DFT results

| Formula | Symmetry | System | Method | Result | observed |
|---|---|---|---|---|---|
| FeB-type titanium monoboride | - | - | r²SCAN | lattice constant a 6.104 Å; lattice constant b 3.047 Å; lattice constant c 4.556 Å | a = 6.14, c = 4.57 Å (polycrystal, Debye-Scherrer X-ray powder diffraction, on the paper's own axes) |
| HfPtS$_2$Se$_2$ | Imm2, #44 | substitutional Bi on the Hf site (Bi$_\text{Hf}$), substituted fraction x = 1/4 | GGA-PBE | lattice constant a 7.599 Å; lattice constant b 7.476 Å; lattice constant c 10.16 Å; mean distance from the doped site to its 6 nearest neighbours 2.812 Å; change in volume per atom 3.874 % | - |
| AgCuI2 | P3m1 | - | GGA-PBEsol | lattice constant a 4.320 Å; lattice constant c 7.311 Å | - |
| RuPtO$_4$ | Cmmm, #65 | substitutional N on the O site (N$_\text{O}$) (next to 1 Pt and 2 Ru), substituted fraction x = 1/16 | GGA-PBEsol | lattice constant a 6.374 Å; lattice constant b 6.381 Å; lattice constant c 3.124 Å; mean distance from the doped site to its 3 nearest neighbours 1.912 Å; change in volume per atom 0.063 % | - |